{"compound": "In5P2Bi2Sb", "space_group": "C2, monoclinic", "method": "MACE-MPA-0 (machine-learned potential)", "formation energy [eV/atom]": -0.09}
{"compound": "MnFe4Pd2Ni", "space_group": "P4/mmm, tetragonal", "method": "PET-OMat-S (machine-learned potential)", "formation energy [eV/atom]": 0.00}
{"compound": "Mg2AuGaSe4", "space_group": "I-42m, tetragonal", "method": "PBEsol", "volume [Å³/atom]": 25.2}
{"compound": "SnSi4", "space_group": "I-4m2", "method": "HSE06", "theoretical band gap [eV]": 0.79}
{"compound": "V2CrFe", "space_group": "Fm-3m, cubic", "method": "PBEsol", "volume [Å³/atom]": 11.5}
{"compound": "Mg3PdGa3Sn2", "space_group": "P-62m, hexagonal", "method": "PBEsol+SOC", "density of states within about 0.2 eV of the Fermi level [states/eV per atom]": 0.348}
{"compound": "Fe4CoMn3B4", "space_group": "Amm2", "method": "PBEsol", "density of states within about 0.4 eV of the Fermi level [states/eV per atom]": 0.989, "spin polarisation near the Fermi level [%]": 8.00, "largest spin moment on one atom [μB]": 1.643}
{"compound": "MnC18N5H16O4", "space_group": "P-1, triclinic", "system": "+1.5% uniaxial strain along [001]", "method": "r2SCAN+rVV10", "largest spin moment on one atom [μB]": 3.349}
{"compound": "Ba3CaHf2O8", "space_group": "P-3m1", "method": "HSE06", "volume [Å³/atom]": 18.0}
{"compound": "Sn4S3Te", "space_group": "C2/c, monoclinic", "method": "PET-OMat-S (machine-learned potential)", "lowest optical phonon at the zone centre (negative if imaginary) [cm⁻¹]": -70.35}
{"compound": "Co2Pt2Ni3", "space_group": "R3m", "method": "PBEsol+DMFT", "largest lasting moment of a d shell in the paramagnet [μB]": 1.424, "largest instantaneous moment of a d shell [μB]": 1.833, "mass enhancement of the quasiparticles": 3.077}
{"compound": "Zr3PtPdNiAl3", "space_group": "P-62m, hexagonal", "method": "MACE-MPA-0 (machine-learned potential)", "formation energy [eV/atom]": -0.83}
{"compound": "C6H28N6S6Ge2", "space_group": "P-1, triclinic", "method": "PBEsol", "remark": "without LO-TO splitting", "highest zone-center phonon frequency [cm-1]": 3277}
{"compound": "Ni2Co3Cu3Al2", "space_group": "Pm", "method": "PBEsol", "formation energy [eV/atom]": 0.06}
{"compound": "Rb2K2AgAuP2", "space_group": "Pm, monoclinic", "method": "PBEsol", "volume [Å³/atom]": 28.8}
{"compound": "In4GaScSb6", "space_group": "Pmm2, orthorhombic", "method": "rSCAN", "theoretical smallest direct gap [eV]": 0.481}
{"compound": "Zr6CuSn", "space_group": "Pm-3, cubic", "method": "WC", "volume [Å³/atom]": 20.4}
{"compound": "HgZn3Se3Te", "space_group": "R3m", "method": "PET-OMAD-S (machine-learned potential)", "elastic constant C44 [GPa]": 19.26, "Poisson's ratio (Hill average)": 0.325, "longitudinal speed of sound in a polycrystal [km/s]": 3.662, "transverse speed of sound in a polycrystal [km/s]": 1.864, "elastic Debye temperature [K]": 212.0}
{"compound": "2H-copper aluminum dioxide", "space_group": "P63/mmc, hexagonal", "method": "HSE06", "volume [Å³/atom]": 10.0, "measured": "volume = 9.99 Å³/atom (diffraction)"}
{"compound": "indium monobismuthide", "space_group": "P21/m, monoclinic", "method": "PBEsol", "volume [Å³/atom]": 29.2, "measured": "InBi (P4/nmm): volume = 29.88 Å³/atom (diffraction)"}
{"compound": "BiAs2Te3", "space_group": "P-3m1, trigonal", "system": "+2.4% shear strain between [1-100] and [0001]", "method": "sX-LDA", "theoretical band gap [eV]": 0.18}
{"compound": "B2Al5As4Bi3", "space_group": "R3m, rhombohedral", "method": "r²SCAN", "volume [Å³/atom]": 23.8}
{"compound": "CsCl-type CoSi", "space_group": "Pm-3m", "method": "PBEsol", "net magnetic moment [μB/atom]": 0.24}
{"compound": "GaAl4As4Sb", "space_group": "Imm2, orthorhombic", "system": "+0.75% biaxial strain in the (001) plane", "method": "HSE06", "theoretical smallest direct gap [eV]": 1.632, "energy relative to the unstrained cell [meV/atom]": 0.984, "mean in-plane stress, positive in tension [GPa]": 0.729}